1. In4P3Sb (I-42m): PBEsol single-crystal elastic constant C33 83.87 GPa, single-crystal elastic constant C44 37.77 GPa, Poisson's ratio (Hill) 0.292, calculated Vickers hardness (empirical relation) 4.317 GPa, longitudinal acoustic velocity (polycrystalline average) 4.370 km/s, isotropic aggregate VS 2.369 km/s
2. Mg2NNi3 (R-3m, rhombohedral): PBEsol single-crystal elastic constant C33 241.1 GPa, single-crystal elastic constant C44 38.21 GPa, Drude plasma energy ħω_p averaged over directions 4.197 eV, unscreened plasma energy in the basal plane 3.522 eV, Drude ħω_p (c-axis component) 5.294 eV, directionally averaged resistivity–mean free path product 12.43 10⁻¹⁶ Ω m²
3. Al3PSb2 (P3m1): PBEsol single-crystal elastic constant C33 121.1 GPa, single-crystal elastic constant C44 28.09 GPa, Poisson's ratio (Hill) 0.276, calculated Vickers hardness (empirical relation) 4.844 GPa, longitudinal acoustic velocity (polycrystalline average) 5.250 km/s, isotropic aggregate VS 2.922 km/s
4. Ge2Si2TiW (P4mm, tetragonal): PBEsol single-crystal elastic constant C33 347.4 GPa, single-crystal elastic constant C44 174.5 GPa, Drude plasma energy ħω_p averaged over directions 4.467 eV, unscreened plasma energy in the basal plane 4.820 eV, Drude ħω_p (c-axis component) 3.660 eV, directionally averaged resistivity–mean free path product 14.59 10⁻¹⁶ Ω m²
5. AlB2-type ZrB2 (P6/mmm): PBEsol single-crystal elastic constant C33 454.7 GPa, single-crystal elastic constant C44 265.6 GPa, Drude plasma energy ħω_p averaged over directions 4.417 eV, unscreened plasma energy in the basal plane 4.495 eV, Drude ħω_p (c-axis component) 4.258 eV, directionally averaged resistivity–mean free path product 23.11 10⁻¹⁶ Ω m²; vs experimental value: C33 = 436.1 GPa (single crystal, 300 K), C44 = 248 GPa (hexagonal)
6. MoTi2N3 (I4/mmm): PBEsol single-crystal elastic constant C33 674.9 GPa, single-crystal elastic constant C44 97.05 GPa, Drude plasma energy ħω_p averaged over directions 7.386 eV, unscreened plasma energy in the basal plane 8.062 eV, Drude ħω_p (c-axis component) 5.803 eV, directionally averaged resistivity–mean free path product 5.662 10⁻¹⁶ Ω m²
7. AlB2-type TiB2 (P6/mmm), at 5 GPa: PBEsol single-crystal elastic constant C33 502.2 GPa, single-crystal elastic constant C44 292.1 GPa, Poisson's ratio (Hill) 0.126, longitudinal acoustic velocity (polycrystalline average) 11.90 km/s, isotropic aggregate VS 7.782 km/s, θD from the mean sound velocity 1258 K; vs experimental value: TiB2 (AlB2 type, P6/mmm) at ambient pressure: Poisson's ratio = 0.11; TiB2 (P6/mmm) at ambient pressure: C44 = 260 GPa (single crystal, dynamic resonance), longitudinal speed of sound = 11.3 km/s (ceramic, average over several tests, plate impact tests), transverse speed of sound = 7431 m/s (ceramic), Debye temperature = 820 K (calorimetric, low temperature, acoustic modes only convention, low-temperature heat capacity); TiB2 (hexagonal, P6/mmm) at ambient pressure: C33 = 462 GPa
8. wurtzite ZnS (P63mc): LDA+U single-crystal elastic constant C33 168.2 GPa, single-crystal elastic constant C44 32.02 GPa, Poisson's ratio (Hill) 0.307, longitudinal acoustic velocity (polycrystalline average) 5.525 km/s, isotropic aggregate VS 2.913 km/s, θD from the mean sound velocity 371.3 K; vs experimental value: C33 = 140 GPa (single crystal, ultrasonic), C44 = 28.6 GPa, Poisson's ratio = 0.31 (single crystal); ZnS (F-43m): transverse speed of sound = 2.78 km/s (from the shear modulus and density); ZnS (sphalerite, F-43m): longitudinal speed of sound = 5.38 km/s, Debye temperature = 341 K (0 K)
9. WNbAlC (P-6m2): r2SCAN single-crystal elastic constant C33 340.4 GPa, single-crystal elastic constant C44 157.6 GPa, Poisson's ratio (Hill) 0.239, longitudinal acoustic velocity (polycrystalline average) 6.337 km/s, isotropic aggregate VS 3.711 km/s, θD from the mean sound velocity 510.5 K
10. AlBN2 (R3m, rhombohedral), +1.6% equibiaxial strain in (0001): PBEsol single-crystal elastic constant C33 634.0 GPa, single-crystal elastic constant C44 123.2 GPa, E_strain 7.182 meV/atom, mean in-plane stress σ∥ (positive = tensile) 8.611 GPa, Poisson's ratio (Hill) 0.267, longitudinal acoustic velocity (polycrystalline average) 11.04 km/s
11. rutile O2Sn (P42/mnm, tetragonal), initial symmetry Pnnm: PBEsol single-crystal elastic constant C33 402.8 GPa, single-crystal elastic constant C44 89.11 GPa, energy difference ΔE vs. the rutile-type polymorph 0.000 meV/atom, Poisson's ratio (Hill) 0.300; vs experimental value: C33 = 449.6 GPa (single crystal), C44 = 103.1 GPa (single crystal, 300 K), Poisson's ratio = 0.291 (polycrystal, 293 K)
12. PSr (P-62m, hexagonal): PBEsol single-crystal elastic constant C33 82.39 GPa, single-crystal elastic constant C44 32.57 GPa, Poisson's ratio (Hill) 0.257, longitudinal acoustic velocity (polycrystalline average) 4.917 km/s, isotropic aggregate VS 2.812 km/s, θD from the mean sound velocity 308.1 K